{"compound": "Al3 Cu1 La1", "system": "(100)-cut slab, slab thickness of about 8 Å", "method": "DFT-LDA", "work function Φ [eV]": 4.1}
{"compound": "Al1 Au1 Ga1", "space_group": "#216", "system": "(110) surface plane, 10.6 Å thick film", "method": "GGA-PBEsol", "work function Φ [eV]": 4.6}
{"compound": "Al1 Ge1 Sr1", "system": "(11-20)-cut slab, film thickness ~11 Å, plane indexed on the ordered lattice, Ga replacing the outermost Al atoms", "method": "PBEsol+D3(BJ)", "work function Φ [eV]": 3.8}
{"compound": "Pb3Si2C3", "space_group": "P3m1", "system": "sheet, 1 layer", "method": "r²SCAN", "remark": "doubtful", "work function Φ [eV]": 4.0}
{"compound": "L10 PdPt", "system": "(110) surface plane, 17.5 Å thick film", "method": "r2SCAN+rVV10", "work function Φ [eV]": 5.5}
{"compound": "Al1 Cu1 Ni1", "space_group": "#44", "system": "(100) surface plane, 4.1 Å thick film", "method": "GGA-PBE", "work function Φ [eV]": 4.4}
{"compound": "Mg1 Sn1", "system": "(100)-cut slab, ca. 11 Å thick, in the ordered crystal's own setting", "method": "PBE+SOC", "work function Φ [eV]": 3.5}
{"compound": "B2 CoAl", "space_group": "Pm-3m", "system": "(110) surface, 14.1 Å film", "method": "DFT-LDA", "work function Φ [eV]": 5.1}
{"compound": "NiAs-type CrSb", "space_group": "P63/mmc", "system": "(11-20) surface, 5.9 Å film", "method": "GGA-PBEsol", "work function Φ [eV]": 4.5}
{"compound": "Br1 Fe2 P1", "space_group": "#99", "system": "two-dimensional structure, 1L", "method": "DFT-LDA", "remark": "doubtful", "work function Φ [eV]": 5.7}
{"compound": "Ag1 Al6", "space_group": "#12", "system": "(100) surface plane, 4.3 Å thick film", "method": "GGA-PBEsol", "work function Φ [eV]": 4.4}
{"compound": "Nb1 O4 Ti1", "space_group": "#65", "system": "(100) surface plane, 13.2 Å thick film", "method": "GGA-PBE", "work function Φ [eV]": 4.8}
{"compound": "ScGe", "space_group": "Cmcm", "system": "(001) surface, 16.8 Å film", "method": "GGA-PBE", "work function Φ [eV]": 3.7}
{"compound": "ferric chloride (FeCl3)", "system": "Hf_{Fe} defect in a sheet, 1/8 substitution", "method": "GGA-PBE", "work function Φ [eV]": 6.5}
{"compound": "Al2 Cu1", "system": "(101)-cut slab, slab thickness of about 10 Å", "method": "GGA-PBE", "work function Φ [eV]": 4.5}
{"compound": "Mg2 Zn1", "system": "(001)-cut slab, t_film ≈ 10 Å, surface ∥ parent {0001}_hex, In replacing the outermost Mg", "method": "DFT-LDA", "work function Φ [eV]": 4.3}
{"compound": "CdI2-type nickel ditelluride", "system": "(11-20) surface plane, 9.6 Å thick film", "method": "GGA-PBEsol", "work function Φ [eV]": 4.7, "experiment": "NiTe2 (P-3m1): work function = 4.5 eV (single crystal, (0001) face, 300 K, low-energy cutoff in two-photon photoemission)"}
{"compound": "orthorhombic cobalt monophosphide", "system": "(100) surface plane, 10.0 Å thick film", "method": "vdW-DF2", "work function Φ [eV]": 5.1}
{"compound": "fluorite-type nickel disilicide", "system": "(111) surface plane, 9.3 Å thick film", "method": "GGA-PBEsol", "work function Φ [eV]": 4.5, "experiment": "NiSi2 (Fm-3m): work function = 5.03 eV"}
{"compound": "S1 Se1 Ta1", "space_group": "#186", "system": "two-dimensional structure, number of layers: 2", "method": "PBE+D3(BJ)", "remark": "doubtful", "work function Φ [eV]": 5.5}
{"compound": "Nb2 Pd1 S5 Se1", "system": "two-dimensional structure", "method": "GGA-PBE", "remark": "doubtful", "work function Φ [eV]": 5.3}
{"compound": "Bi1 C2 Nb1", "space_group": "#160", "system": "two-dimensional structure, number of layers: 4", "method": "r2SCAN+rVV10", "remark": "doubtful", "work function Φ [eV]": 5.9}
{"compound": "Cd3 Sc1", "space_group": "#194", "system": "(0001) surface plane, 4.8 Å thick film", "method": "r²SCAN", "work function Φ [eV]": 4.1}
{"compound": "alpha2-Ti3Ga", "system": "(0001) surface plane, 11.5 Å thick film", "method": "DFT-LDA", "work function Φ [eV]": 4.2}
{"compound": "titanium nitride iodide (TiNI)", "system": "C_{N} defect in a sheet, 1/8 substitution", "method": "GGA-PBEsol", "work function Φ [eV]": 5.3}
{"compound": "B1 Ga1 In1 P3", "space_group": "#156", "system": "(11-20) surface plane, 5.6 Å thick film", "method": "PBE+D3", "remark": "doubtful", "work function Φ [eV]": 4.9}
{"compound": "C1 N3 Zr4", "space_group": "#12", "system": "(010) surface plane, 8.1 Å thick film", "method": "r²SCAN", "work function Φ [eV]": 2.6}
{"compound": "Al3 Li1", "system": "(100)-cut slab, approximately 10 Å thick, with In on the outermost Al sites", "method": "PW91", "work function Φ [eV]": 4.1}
{"compound": "hcp Ru", "space_group": "P63/mmc", "system": "(10-10) surface, 14.1 Å film", "method": "PBE+D2", "work function Φ [eV]": 4.8, "experiment": "work function = 4.6 eV (single crystal, (10-10) face, recommended from several methods)"}
{"compound": "hexagonal tungsten disilicide", "space_group": "#180", "system": "(0001) surface plane, 4.4 Å thick film", "method": "GGA-PBEsol", "work function Φ [eV]": 4.5, "experiment": "WSi2 (I4/mmm): work function = 4.7 eV (300 K)"}
{"compound": "NbO", "space_group": "Pm-3m", "system": "(110) surface, 4.0 Å film", "method": "DFT-LDA", "work function Φ [eV]": 2.9}
{"compound": "C2 Hg1 Pb1 Ti4", "space_group": "#187", "system": "(11-20) surface plane, 4.7 Å thick film", "method": "GGA-PBEsol", "work function Φ [eV]": 3.6}